{"formula": "4H-Ge", "sg": "P63/mmc, #194", "case": "+3.6% biaxial strain in the (11-20) plane, other dimensions held", "xc": "SCAN", "strain energy per atom [meV/atom]": 29.68, "mean biaxial stress (tension positive) [GPa]": 5.466}
{"formula": "zinc-blende MgSe", "case": "+2.4% biaxial strain in the (111) plane", "xc": "DFT (LDA)", "remark": "without LO-TO splitting", "highest optical phonon frequency at Γ [cm^-1]": 269}
{"formula": "PtCuZn", "sg": "I4mm", "xc": "SCAN", "enthalpy of formation [eV/atom]": -0.33}
{"formula": "beta-HgS", "sg": "F-43m", "xc": "HSEsol", "calculated direct gap Eg,dir [eV]": 0.328, "expt.": "HgS (F-43m): optical gap = 0.54 eV (film, absorption edge from transmission and reflection)"}
{"formula": "ZrTaNb", "sg": "I4mm", "xc": "PET-OMat-S (machine-learned potential)", "mean atomic volume [A^3/atom]": 19.9}
{"formula": "ZrAs2O6F2", "sg": "P-3m1, #164", "case": "at 8 GPa", "xc": "rVV10", "minimum optical phonon frequency ω_min at the Γ point (imaginary modes negative) [cm^-1]": -34.35}
{"formula": "CaCu2SiS4", "sg": "I-42m, #121", "xc": "PET-MAD-S 1.6 (machine-learned potential)", "modulus of rigidity (Hill average) [GPa]": 18.40, "Young's modulus (Voigt–Reuss–Hill average) [GPa]": 50.26, "C11 [GPa]": 113.4, "C12 [GPa]": 68.92, "C13 [GPa]": 59.72, "C33 [GPa]": 53.28}
{"formula": "Ca2MgNAs", "sg": "P4/mmm", "case": "on the lattice of Ca2MgNSb", "xc": "DFT-PBEsol", "minimum optical phonon frequency ω_min at the Γ point (imaginary modes negative) [cm^-1]": 37.95}
{"formula": "W2Au3Zn", "sg": "P4/mmm", "xc": "DFT (LDA)", "enthalpy of formation [eV/atom]": 0.21}
{"formula": "Ga2S2Te", "sg": "I41md, #109", "case": "+1.5% uniaxial strain along [100]", "xc": "DFT-HSE06", "calculated direct gap Eg,dir [eV]": 3.111}
{"formula": "Rh2In3", "sg": "P-3m1, #164", "case": "-2.4% uniaxial strain along [0001], other dimensions held", "xc": "HISS", "remark": "without LO-TO splitting", "highest optical phonon frequency at Γ [cm^-1]": 225}
{"formula": "ZrCo4Cu", "sg": "F-43m", "xc": "AM05", "electronic density of states near the Fermi level (within about 0.4 eV) [states/eV per atom]": 1.243, "spin polarisation near the Fermi level [%]": -56.66, "largest atomic spin magnetic moment [μ_B]": 1.132}
{"formula": "Cu2SiTe3", "sg": "Cmc21, #36", "xc": "DFT-HSE06", "calculated direct gap Eg,dir [eV]": 1.423}
{"formula": "InNiVBr6", "sg": "P312, #149", "xc": "SevenNet-l3i5 (machine-learned potential)", "remark": "not the ground state; doubtful: it relaxed to a cell whose proportions differ from the given one's by over 8%", "minimum optical phonon frequency ω_min at the Γ point (imaginary modes negative) [cm^-1]": 43.80}
{"formula": "Li2NaInI4", "sg": "P2/m, #10", "xc": "DFT-PBEsol", "average electron effective mass [m₀]": 0.36}
{"formula": "TaIrCuAl", "sg": "F-43m", "xc": "SCAN", "calculated VBM–CBM gap [eV]": 0.26}
{"formula": "Mg3Se2Te", "sg": "Imm2", "xc": "MS2", "average electron effective mass [m₀]": 0.22}
{"formula": "Ba4Te3O", "sg": "Pm-3m, #221", "xc": "PET-MAD-S 1.6 (machine-learned potential)", "modulus of rigidity (Hill average) [GPa]": 22.43, "Young's modulus (Voigt–Reuss–Hill average) [GPa]": 55.27, "highest zone-center phonon frequency of the computed cell [cm^-1]": 133.4, "Hill-averaged Poisson ratio": 0.232, "isotropic aggregate VP [km s⁻¹]": 3.592, "polycrystalline shear wave velocity [km s⁻¹]": 2.122}
{"formula": "Sr4SbBiO", "sg": "I4mm", "xc": "SevenNet-0 (machine-learned potential)", "remark": "without LO-TO splitting", "highest optical phonon frequency at Γ [cm^-1]": 264}
{"formula": "Mg3Y6Al2In", "sg": "Immm, #71", "case": "+1.5% shear strain between [010] and [001]", "xc": "DFT-PBEsol", "minimum optical phonon frequency ω_min at the Γ point (imaginary modes negative) [cm^-1]": 50.33}
{"formula": "BeCd2O3", "sg": "Imm2, #44", "case": "-2.4% biaxial strain in the (001) plane", "xc": "DFT-PBEsol", "strain energy per atom [meV/atom]": 5.155, "mean biaxial stress (tension positive) [GPa]": -2.903}
{"formula": "Y2Si", "sg": "I4/mcm, #140", "xc": "MACE-MPA-0 (machine-learned potential)", "K0 [GPa]": 57}
{"formula": "HP3-SiS2", "case": "-0.5% uniaxial strain along [100]", "xc": "PBEsol on HSE06 bands+SOC", "mean mobility of electrons over crystal directions at 300 K [cm²/Vs]": 134.6, "electron mobility along the stress direction at 300 K [cm²/Vs]": 122.9, "mean electron mobility transverse to the applied stress at 300 K [cm²/Vs]": 140.5, "direction-averaged hole drift mobility at 300 K [cm²/Vs]": 23.40, "hole mobility along the stress direction at 300 K [cm²/Vs]": 24.73, "average hole mobility perpendicular to the stress at 300 K [cm²/Vs]": 22.73}
{"formula": "AlAsSiSe", "sg": "P3m1, #156", "xc": "TASK", "remark": "doubtful", "average electron effective mass [m₀]": 0.62}
{"formula": "SrSnTe2", "sg": "R-3m, #166", "xc": "DFT-PBEsol", "minimum optical phonon frequency ω_min at the Γ point (imaginary modes negative) [cm^-1]": 64.85}
{"formula": "Rh2Ru", "sg": "Immm, #71", "case": "on the lattice of Rh2Ni", "xc": "DFT-r2SCAN", "average nearest-neighbour interatomic distance [Å]": 2.591, "average distance from the Ru site to its 12 nearest neighbors [Å]": 2.620}
{"formula": "ordered Hf0.5Ti0.5SiO4", "sg": "C222, #21", "xc": "DFT-HSE06", "calculated VBM–CBM gap [eV]": 4.05}
{"formula": "ordered Mg0.2Cd0.2Zn0.6S", "sg": "R3m, #160", "case": "-1% biaxial strain in the (0001) plane", "xc": "r²SCAN+D4", "strain energy per atom [meV/atom]": 1.750, "mean biaxial stress (tension positive) [GPa]": -1.348}
{"formula": "GaAl2PAs2", "sg": "P3m1", "xc": "DFT-HSE06", "mean atomic volume [A^3/atom]": 22.0}
{"formula": "ordered Mg0.8Zn0.2O", "sg": "R-3m, #166", "case": "at 6 GPa", "xc": "PET-MAD-S 1.6 (machine-learned potential)", "mean atomic volume [A^3/atom]": 9.1}
{"formula": "stannite-type CuMn2InSe4", "case": "-1.5% biaxial strain in the (001) plane", "xc": "DFT-PBEsol", "remark": "without LO-TO splitting", "highest optical phonon frequency at Γ [cm^-1]": 240}
{"formula": "InSn3", "sg": "I4/mmm, #139", "xc": "DFT-PBEsol", "mean atomic volume [A^3/atom]": 26.2}